How well do first-principles methods describe CsUZrTe5 (Pmma)?

Volume: calculated: PBEsol 33.07 Å³/atom; SevenNet-l3i5 (machine-learned potential) 36.53 Å³/atom; r2SCAN 36.51 Å³/atom; r2SCAN+rVV10 34.97 Å³/atom | expt.: 34.21 Å³/atom (153 K, diffraction)